- ordered Rb0.8K0.2H (R-3m, rhombohedral), (0001) in-plane biaxial strain of -3%: r²SCAN static dielectric constant 7
- Ga2Al3N3P2 (R3m): r²SCAN cell parameter a 3.399 Å, c lattice constant 42.60 Å, theoretical density 3.790 g/cm³, average nearest-neighbour interatomic distance 2.002 Å, shortest center-to-vertex distance in the P coordination polyhedron 2.227 Å, maximum first-shell bond length around phosphorus 2.348 Å
- ordered Ga0.5Al0.5N (P4/mmm, tetragonal), uniaxially strained by +1.5% along [100]: WC computed band gap 1.0 eV
- ZrTiTe4 (C2/m), +1.2% uniaxial strain along [100]: rVV10 V/N 30 Å³/atom
- Cs1 Na1 S1 (R-3m, rhombohedral): HSE V/N 35 Å³/atom; vs observed: Cs1 Na1 S1 (P4/nmm): volume = 30.43 Å³/atom (diffraction)
- Cl4 Na1 O1 Sb1 (C2/m, monoclinic): SevenNet-0+D3(BJ) (machine-learned potential) bulk elastic modulus 24 GPa
- HgZn3S2Se2 (Pmm2): GGA-PBEsol (remark: doubtful) average high-frequency dielectric constant 8.052, direction-averaged n(0) 2.838
- Al1 O4 W1 (C2/m, monoclinic), (001) in-plane biaxial strain of +1%: PET-OMAD-S+D3(BJ) (machine-learned potential) lowest zone-centre optic mode frequency (negative when imaginary) 163.9 cm-1
- Ag2 Br3 Cl2 Cs3 (I4/mmm, tetragonal), uniaxially strained by -1% along [110]: GGA-PBEsol (remark: without LO-TO splitting) highest-frequency Γ mode without LO–TO splitting 202 cm-1
- Hg7 Se5 Te2 (R3m, rhombohedral): GGA-PBEsol (remark: metallic, and in good metals electrons carry most of the heat; the lattice part leaves out scattering by electrons, so may be too high) lowest zone-centre optic mode frequency (negative when imaginary) 12.90 cm-1, average κ_L at 300 K 0.775 W/mK, κ_lat ⊥ c at 300 K 0.699 W/mK, orientation-averaged phonon thermal conductivity at 300 K for isotopically pure material 0.776 W/mK
- In1 Mg2 Pd3 (R-3m, rhombohedral): GGA-PBEsol density of electronic states g(E) within roughly 0.2 eV on either side of the Fermi level 0.347 states/eV per atom, VRH shear modulus G 44.26 GPa, VRH-averaged elastic modulus E 117.2 GPa, elastic modulus C11 172.2 GPa, elastic modulus C12 66.04 GPa, elastic modulus C13 80.72 GPa
- CdI2-type SiS2 (P-3m1), -1.5% biaxial strain in the (0001) plane: rVV10 lowest zone-centre optic mode frequency (negative when imaginary) 224.4 cm-1
- Bi1 O3 Sc1 (R3c, rhombohedral): WC E_f -2.4 eV atom⁻¹
- As3 B4 In3 P4 (R3m, rhombohedral): r²SCAN E_f -0.1 eV atom⁻¹
- As1 La1 Ru2 Si1 (I4mm, tetragonal): r²SCAN density of electronic states g(E) within roughly 0.2 eV on either side of the Fermi level 0.425 states/eV per atom
- In2Ga2Sb3As (P3m1), -1.5% biaxial strain in the (0001) plane: LDA density of electronic states g(E) within roughly 0.2 eV on either side of the Fermi level 0.088 states/eV per atom, strain energy E_s 4.744 meV atom⁻¹, ⟨σ_∥⟩ (tension positive) -1.718 GPa